Computed values

formula  symmetry  system  theory  result  measured
Co₁₃Y₃B₂  P6/mmm, No. 191  double counting: fixed, bands: pbesol, kelvin: 600  PBEsol+DMFT at 600 K with a fixed double counting, paramagnetic  energy gap from paramagnetic DMFT 0.0 eV; DMFT quasiparticle mass enhancement m*/mb 2.16; coefficient of the T-linear electronic heat capacity per formula unit in DMFT 208.1 mJ/(mol K²); DMFT long-time local moment along one axis in the paramagnetic state, maximum over sites 0.90 μB; maximum DMFT instantaneous local moment √⟨m_z²⟩ 1.62 μB  -
PF3  P212121  -  r²SCAN+rVV10  net magnetic moment μ 0.00 μB per atom  -
Mo₂SiO₅  I4₁md, No. 109  non-spin-polarized  r²SCAN  formation energy -1.99 eV/atom  -
RhBF₆  P2₁/m, No. 11  -  r²SCAN  average volume per atom 13.7 Å3/atom  -
Au₂SbSe₃  C2/c, No. 15  -  r²SCAN+rVV10  formation energy -0.10 eV/atom  -
Al₂O₃  I4/m, No. 87  -  r²SCAN  calculated energy band gap 5.05 eV  Al2O3 (α, R-3c): band gap = 8.8 eV (direct)
Mg₂SiO₄  P-3m1, No. 164  -  r²SCAN  formation energy -3.01 eV/atom  Mg2SiO4 (Pnma): formation enthalpy = -520.53 kcal/mol (298 K)
InNiCu₂  P3m1, No. 156  -  r²SCAN  calculated energy band gap 0.00 eV  -
Mg₄La₃Sb₅O₂₁  P1, No. 1  -  r²SCAN  calculated energy band gap 2.55 eV  -
AlBeAsTe  R3m, No. 160  -  r²SCAN with spin-orbit coupling  ΔSO (r2SCAN+SOC) 0.564 eV; r2SCAN spin splitting at the valence band maximum 0.000 meV; linear spin-splitting coefficient at the valence band maximum (r2SCAN) 0.00 eV Å; proportion of Rashba-type spin texture at the VB edge calculated with r²SCAN 0.00 %; CBM spin splitting (r2SCAN) 0.000 meV  -
GaFeMn₂  Imm2, No. 44  -  r²SCAN  net magnetic moment μ 0.00 μB per atom  GaFeMn2 (tetragonal Heusler (D0_22-type), I4/mmm): saturation moment per atom = 0.1775 μB (5 K, magnetometry)
IrMgAs₂Se₆  P2₁, No. 4  -  r²SCAN+rVV10  average volume per atom 21.5 Å3/atom  -
antifluorite Rb₂O  -  -  r²SCAN  formation energy -1.06 eV/atom  formation enthalpy = -339 kJ/mol, or -1.171 eV/atom (298 K)
AlMnBeBO₆  P2₁/c, No. 14  -  r²SCANh  formation energy -2.61 eV/atom  -
V2CuSn  C2/m  -  r²SCAN  formation energy -0.07 eV/atom  -
BeCN2  Pnma  -  r²SCAN  density ρ 2.15 g/cm^3; E_hull (compound itself excluded from the hull) 8 meV per atom; E_coh 5.83 eV/atom  -